| Compound | Space group | Case | Functional | Remark | Mean atomic volume [A^3/atom] | experimental value |
|---|---|---|---|---|---|---|
| K$_2$MgZrSe$_3$S | C2/m, no. 12 | C2/m site ordering, fraction of unlike pairs = 44% | PET-OMat-S (machine-learned potential) | - | 26.0 | - |
| TaTi$_2$W$_3$Al$_2$ | C2, no. 5 | - | GGA-PBEsol | - | 15.7 | - |
| CTe2 | P42/mnm | - | rVV10 | - | 35.1 | - |
| MnFe$_5$GeGa | Amm2, no. 38 | +0.5% axial strain in the [010] direction | HSE | doubtful | 13.6 | - |
| Ni3FePt4 | P4/mmm | - | r²SCAN | - | 13.3 | - |
| MnFeCo3Ni2Pd | C2/m | - | PET-OMat-S (machine-learned potential) | - | 11.8 | - |
| C$_4$F$_{12}$O$_5$Sb$_2$ | C2/c, no. 15 | at a pressure of 2 GPa | r2SCAN+D4 | - | 12.3 | C4F12O5Sb2 (C2/c) at ambient pressure: volume = 14.76 Å³/atom (diffraction) |
| CdGa$_2$HfO$_6$ | P-6m2, no. 187 | - | mBEEF | doubtful: the cell isn't fully relaxed | 12.9 | - |
| TaNbIr | Fmmm, no. 69 | - | SevenNet-l3i5 (machine-learned potential) | - | 17.7 | - |
| Ir$_3$Se$_2$Te$_4$ | C2/m, no. 12 | +1.5% axial strain in the [100] direction | GGA-PBEsol | - | 22.1 | - |
| LiSb$_3$O$_4$Br$_2$ | Amm2, no. 38 | - | r2SCAN+D4+SOC | - | 17.3 | - |
| NbW$_2$S$_5$Te | Cm, no. 8 | biaxially strained by -0.5% in the (010) plane | GFN1-xTB (tight binding) | - | 17.1 | - |
| MoReS$_4$ | P-3m1, no. 164 | at a pressure of 1 GPa | r2SCAN+D3(BJ) | - | 17.4 | - |
| Ti$_4$VSn$_3$ | I4/mmm, no. 139 | - | GGA-PBEsol | - | 17.6 | - |
| CdSnSe | R3m, no. 160 | - | r²SCAN | - | 33.9 | - |
| CoIn$_3$ | P4$_2$/mnm, no. 136 | biaxially strained by +0.8% in the (100) plane | PET-MAD-S 1.6 (machine-learned potential) | - | 20.6 | unstrained CoIn3 (P42/mnm): volume = 20.70 Å³/atom (diffraction) |
| VMoB | Cmcm | - | PET-OMat-S (machine-learned potential) | - | 11.4 | - |
| In$_2$Ga$_2$As$_3$Sb | Fmm2, no. 42 | - | HSE03 | doubtful: the cell may not be fully relaxed | 27.2 | - |
| Pt6Ni5Si | Cmmm | - | GGA-PBEsol | - | 12.9 | - |
| CaY$_3$Al$_8$ | R3m, no. 160 | biaxially strained by -3% in the (0001) plane | GGA-PBEsol | - | 19.2 | - |
| MoRh$_3$Al$_2$ | P4/mmm, no. 123 | -0.75% axial strain in the [001] direction | MACE-MPA-0 (machine-learned potential) | - | 13.9 | - |
| CuIn$_5$ | P4/mmm, no. 123 | biaxially strained by -3% in the (100) plane | LDA | - | 21.5 | - |
| Al$_5$H$_9$ | I4mm, no. 107 | - | r2SCAN+D3(BJ) | - | 17.8 | - |
| ZrTa$_2$Fe$_3$ | P4/mmm, no. 123 | alternating spin-up and spin-down (100) planes | GGA-PBEsol | - | 14.4 | - |
| AlGa$_3$O$_6$ | R3, no. 146 | biaxially strained by +1% in the (0001) plane | CHGNet 0.3.0 (machine-learned potential) | - | 9.8 | - |
| La$_2$VNiO$_6$ | R-3, no. 148 | biaxially strained by +0.5% in the (0001) plane | GGA-PBEsol | not the ground state | 11.6 | - |
| Ba$_2$Sr$_4$N$_3$H$_3$ | C2/m, no. 12 | biaxially strained by +1.5% in the (010) plane | PET-MAD-S 1.6 (machine-learned potential) | - | 21.3 | - |
| HfCr4Zn3 | P4/mmm | - | PET-OMat-S (machine-learned potential) | not the ground state | 15.2 | - |
| WPt$_2$Co | Cmcm, no. 63 | - | LDA | - | 13.6 | - |
| CsAuTe | Cmcm, no. 63 | - | MACE-MPA-0 (machine-learned potential) | - | 45.2 | CsAuTe (Pmma): volume = 39.55 Å³/atom (diffraction) |
| dibismuth tetroxide | C2/c, no. 15 | - | HSE | - | 14.4 | volume = 13.98 Å³/atom (diffraction) |
| Fe$_6$PtNi | I4/mmm, no. 139 | - | GGA-PBEsol | - | 11.8 | - |